Crystal	Symmetry	System	Theory	Remark	Result	measured
(110)-oriented L12 TiZn$_{3}$ surface	Pm-3m, cubic	top layer half a layer of Zn, then TiZn	r2SCAN	-	workfunction 4.10 eV	-
YAG (Y$_{3}$Al$_{5}$O$_{12}$)	Ia-3d, cubic	point defect Si$_{\mathrm{Al}}$, site 24d at 0.38 0 0.25	DD-RSH-CAM	further charges may be stable	0–0 transition energy for hole capture starting from charge state 0 7.35 eV; relaxation energy E$_{rel}$ (hole capture, initial charge 0) 1.08 eV; average vibrational quantum for hole capture by a center of charge 0 64 meV; Huang–Rhys factor S (lower bound, hole capture, q = 0) 16.9; classical hole capture barrier (q = 0) 9.12 eV; peak emission energy E$_{em}$ for hole capture at charge 0 (if radiative) 6.27 eV	-
hexagonal La$_{2}$O$_{3}$	-	small hole polaron	r2SCAN	-	trapping energy 0.50 eV; energy level above the valence band maximum 1.39 eV; lattice distortion energy 0.89 eV; hopping activation energy E$_{a}$ 0.22 eV	-
VSiO(PO4)2	P4/ncc	neutral O vacancy, site 4c at 0.25 0.25 0.45, O-rich	r2SCAN+U	-	E$_{form}$ 2.23 eV	-
ordered MgSn$_{0.5}$Si$_{0.5}$As$_{2}$	I-4, tetragonal	point defect P$_{\mathrm{Si}}$	r2SCAN+rVV10 with HSE06 band edges	-	emission bandwidth at room temperature for hole capture by a center of charge 0 0.25 eV	-
Bi1 P1 Sr2 Zn1	P2$_{1}$/m, monoclinic	point defect Li$_{\mathrm{Zn}}$	r2SCAN+rVV10 with HSE06 band edges	-	E(0/−) - E$_{VBM}$ 0.01 eV; E$_{CBM}$ - E(0/−) 0.83 eV	-
(101)-oriented Pt1 S1 surface	P4$_{2}$/m, tetragonal	top layer Pt, then 2 S	r2SCAN	-	surface energy 1.14 J m⁻²	-
(01-12)-oriented La2 Ni3 Ru1 surface	R-3m, rhombohedral	top layer half a layer of Ni, then La	r2SCAN	-	outward relaxation of surface Ni atoms relative to the slab center -0.36 Å	-
Ti2RhIrAs2	Pm	Si on As's site, site 1b at 0.62 0.5 0.38	HSE06	-	E(0/−) - E$_{VBM}$ 0.02 eV; E$_{CBM}$ - E(0/−) 1.71 eV	-
Ag2ZnIn2S5	Cm	Mg on In's site, site 2a at 0.81 0 0.8, in the growth that favours it most	r2SCAN with HSE06 band edges	-	charge-state 0 formation energy (E$_{F}$ at the VB maximum) 0.49 eV; charge-state -1 formation energy (E$_{F}$ at the VB maximum) 0.60 eV	-
Al2 Mg1 Se4	R-3m, rhombohedral	point defect Al$_{\mathrm{Se}}$	DD-RSH-CAM	further charges may be stable	E(−/2−) - E$_{VBM}$ 2.68 eV; E$_{CBM}$ - E(−/2−) 0.01 eV	-
Ag4 Ge2 Hg1 S7	Cc, monoclinic	point defect Sb$_{\mathrm{Ge}}$, site 4a at 0.14 0.18 0.71, in the growth that favours it most	r2SCAN with HSE06 band edges	-	defect formation energy E^f for a mid-gap Fermi level 0.60 eV	-
(112)-oriented O8 Si1 Zr3 surface	I-42m, tetragonal	top layer 3 O, then O and Zr$_{3}$Si and, on the other side, top layer O, then O and 2 O	r2SCAN	-	surface energy averaged over both terminations 1.39 J m⁻²; occupied surface-state energy relative to the VBM 1.03 eV; unoccupied surface-state depth (E$_{c}$ − E$_{ss}$) 0.29 eV; directionally averaged mean tensile surface stress f 2.4 N/m	-
AgCu2SbS4	I-42m	Cr on Cu's site	r2SCAN with HSE06 band edges	further charges may be stable	E(0/−) - E$_{VBM}$ 0.02 eV; E$_{CBM}$ - E(0/−) 0.69 eV	-
Ag2InAlSe4	I-4	Er on Ag's site, site 2a at 0 0 0, in the growth that favours it most	r2SCAN+rVV10 with HSE06 band edges	further charges may be stable	defect formation energy E^f for a mid-gap Fermi level 1.67 eV	-
Mo1 Te2	Cmce, orthorhombic	-	r2SCAN+rVV10	-	cell volume per atom 26.3 Å³ per atom	Mo1 Te2 (P63/mmc): volume 24.96 Å³/atom (diffraction)
half-Heusler TaCoSn	F-43m	self-trapped hole	r2SCAN	no self-trapped carrier was found	trapping energy 0.00 eV	-
Ba3PtS2	Immm	(103) surface, ending in Ba3PtS2 over Ba3PtS2, from the bulk band edges	HSE06	-	EA 1.92 eV	-
Hf2 N2 Se1	P6$_{3}$/mmc, hexagonal	point defect Hf$_{\mathrm{i}}$	r2SCAN with HSE06 band edges	further charges may be stable	unpaired-electron count n$_{unp}$ at a net charge of +4 0.00; unpaired-electron count n$_{unp}$ at a net charge of +3 1	-
hexagonal GeO$_{2}$	-	nearest-neighbor V$_{\mathrm{Ge}}$–V$_{\mathrm{O}}$ pair	HSE06	the host may rearrange around v_Ge–v_O(0); v_Ge–v_O(0) may not be converged; v_Ge–v_O can rearrange into a lower defect	E(+/0) - E$_{VBM}$ 2.06 eV; E$_{CBM}$ - E(+/0) 3.40 eV; E(0/2−) - E$_{VBM}$ 3.87 eV; E$_{CBM}$ - E(0/2−) 1.60 eV	-
Ag2 Ge1 Hg1 S4	I-42m, tetragonal	point defect Al$_{\mathrm{Ge}}$	r2SCAN with HSE06 band edges	further charges may be stable	E(+/−) - E$_{VBM}$ 0.05 eV; E$_{CBM}$ - E(+/−) 1.18 eV	-
(100)-oriented Ag1 Bi1 K2 surface	Cmcm, orthorhombic	top layer K, then AgBi, from the bulk band edges	r2SCAN+rVV10	-	VBM depth below vacuum 2.28 eV	-
(110)-oriented ordered Mg$_{0.25}$Hg$_{0.25}$Zn$_{0.5}$S surface	I-42m, tetragonal	top layer MgHgS$_{2}$, then Zn$_{2}$S$_{2}$, from the bulk band edges	r2SCAN	-	EA 4.13 eV	-
alpha-quartz SiO2	P3221	As on Si's site next to interstitial O	HSE06	-	E(+/0) - E$_{VBM}$ 2.27 eV; E$_{CBM}$ - E(+/0) 5.51 eV; E(0/−) - E$_{VBM}$ 2.86 eV; E$_{CBM}$ - E(0/−) 4.92 eV	-